Formula & Symmetry & System & Functional & Remark & Result & measured \\
\hline
Cs2NbBr2I4 & I4/mmm & - & DFT-r2SCAN & - & N(E) within ~0.2 eV of EF 1.100 states/eV per atom & - \\
TiO2(B) & C2/m & -0.5% uniaxial strain along [100] & CHGNet 0.3.0 (machine-learned potential) & - & cell volume per atom 12.2 Å³/atom & unstrained TiO2 (P42/mnm): volume = 10.41 Å³/atom (diffraction) \\
Pb4CdS5 & Immm, orthorhombic & - & DFT (LDA) & doubtful: it includes the strain energy of another functional's geometry & ΔEf -0.73 eV/atom & - \\
MgSi2O5 & Cmcm, orthorhombic & in the unit cell of MgTi2O5 & DFT-HSE06 & - & mean distance to the closest neighbouring atom 1.884 angstrom; average nearest-neighbor distance at the 6-coordinate Si site 1.921 angstrom & - \\
CS2 & Pa-3, cubic & - & HSE06+D3 & - & calculated E_gap 4.43 eV & - \\
C18H10Se2 & P21/c, monoclinic & - & r2SCAN+D3(BJ) & - & ΔEf 0.01 eV/atom & - \\
CuGaSi2O6 & R3 & at 20 GPa & DFT-HSE06 & - & relative volume variation -7.330 % & - \\
RbLiWO4 & P63, hexagonal & in the unit cell of RbLiCrO4 & DFT-r2SCAN & - & calculated E_gap 5.41 eV & - \\
HfZrTa4Mo2C6 & Pm, monoclinic & - & PET-OMat-S (machine-learned potential) & - & ΔEf -0.53 eV/atom & - \\
CdZn2HgSe4 & I-4, tetragonal & - & DFT-HSE06 & - & calculated E_gap 1.38 eV & - \\
ZrNbNi12Sb2 & I4/mmm, tetragonal & - & DFT-HSE06 & - & calculated E_gap 0.00 eV & - \\
CuSnBi & I4mm, tetragonal & - & rVV10 & - & calculated E_gap 0.00 eV & - \\
ordered Sn0.5Ge0.5Pb2 & Cm, monoclinic & - & PET-OMAD-S (machine-learned potential) & - & cell volume per atom 36.9 Å³/atom & - \\
Y4IrTe3 & Cmmm, orthorhombic & Imma ordering & DFT-r2SCAN & - & D_calc 6.729 g/cm³; mean distance to the closest neighbouring atom 2.930 angstrom; lattice parameter a 8.843 angstrom; unit cell dimension b 12.31 angstrom; unit cell dimension c 4.219 angstrom & - \\
AgCuAl2S4 & I-42m & +0.5% biaxial strain in the (001) plane & SCAN & - & mh* (harmonic average over directions) 0.739 m_e & - \\
CI4 & I-42m, tetragonal & uniaxially strained by -1.6% along [110] & HSE06+D3 & - & cell volume per atom 40.2 Å³/atom & - \\
Ti2CN & C2/m, monoclinic & uniaxially strained by -3% along [100] & DFT-r2SCAN & - & N(E) within ~0.2 eV of EF 0.299 states/eV per atom; strain energy 14.12 meV per atom; uniaxial stress (+ tensile, − compressive) -15.24 GPa & - \\
Sc3As2Se & P63/mmc, hexagonal & uniaxially strained by -3% along [0001] & PET-OMat-S (machine-learned potential) & - & strain energy 6.710 meV per atom; uniaxial stress (+ tensile, − compressive) -3.466 GPa & - \\
La2Ag3Pd & Pmm2, orthorhombic & - & SevenNet-0 (machine-learned potential) & - & frequency of the lowest Γ-point optical mode (negative values denote imaginary frequencies) 24.48 cm⁻¹ & - \\
ZnIrBr6 & P3 & - & DFT-PBEsol & - & N(E) within ~0.4 eV of EF 0.575 states/eV per atom & - \\
SnPt2MoTe8 & P2/m, monoclinic & - & DFT (LDA) & - & N(E) within ~0.4 eV of EF 0.583 states/eV per atom & - \\
CaSeO4 & I41/a, tetragonal & - & SCAN & - & electron effective mass 0.55 m_e & - \\
C10H6S2 & P-1, triclinic & - & r2SCAN+rVV10+SOC & doubtful & mh* (harmonic average over directions) 3.242 m_e & - \\
Rh3Ni7 & C2/m & - & MACE-MPA-0 (machine-learned potential) & - & ΔEf 0.03 eV/atom & - \\
Cd2Al2S2Se3 & P-3m1, trigonal & - & PBEsol+D3 & doubtful: it includes the strain energy of another functional's geometry & ΔEf -0.76 eV/atom & - \\
BaCa2Zn2CdSn & R3m, rhombohedral & - & optB88-vdW & - & ΔEf -0.39 eV/atom & - \\
Li2CdSTe & P3m1 & - & DFT (LDA) & - & mh* (harmonic average over directions) 0.341 m_e & - \\
AsAuF6 & Fm-3m, cubic & in the unit cell of SbAuF6 & DFT-r2SCAN & - & calculated direct gap Eg,dir 1.212 eV & - \\
CaTiF6 & Fm-3m, cubic & - & SevenNet-0 (machine-learned potential) & - & cell volume per atom 18.1 Å³/atom & CaTiF6 (R-3m): volume = 16.99 Å³/atom (diffraction) \\
Fe4CuAl5 & P4/mmm, tetragonal & - & WC & doubtful: it includes the strain energy of another functional's geometry & ΔEf -0.34 eV/atom & - \\
Co5Ni & Cmmm, orthorhombic & - & SevenNet-0 (machine-learned potential) & - & cell volume per atom 10.9 Å³/atom & - \\
Sr2AuGa & Amm2 & - & DFT-r2SCAN & - & cell volume per atom 30.6 Å³/atom & - \\